With DFT-PBEsol, we obtain for CdIn2GeSb2As2 (space group Fmm2) a volume per atom of 29.6 Å^3/atom.

With DFT (r2SCAN), we obtain for the Rh-Au-Zn compound Rh3AuZn2 (space group P4/mmm, no. 123) a volume per atom of 14.1 Å^3/atom.

Calculations on Y3Sb2Te (space group P-3m1) with HSE12 yield a volume per atom of 29.4 Å^3/atom.

Calculations on Na3TeO3F3 (space group R3) (at 6 GPa) with MACE-MPA-0+D3(BJ) (machine-learned potential) yield a volume per atom of 12.5 Å^3/atom.

Calculations on the Mg-Hf-Pt-Zn compound MgHfPtZn (space group F-43m, no. 216) (15 GPa) with DFT (r2SCAN) yield a volume per atom of 15.4 Å^3/atom.

Calculations on Zr2TiN (space group Immm) with DFT (r2SCAN) yield a volume per atom of 16.9 Å^3/atom.

With MS1, we obtain for CaH4O2BrCl (space group Imm2) a volume per atom of 18.3 Å^3/atom.

Measurements on unstrained MgTe (P63mc) find a volume of 33.00 Å³/atom (diffraction). With MACE-MPA-0 (machine-learned potential), we obtain for NiAs-type MgTe (space group P6_3/mmc, no. 194) (biaxial ε∥ = +3%, (11-20) plane) a volume per atom of 27.6 Å^3/atom.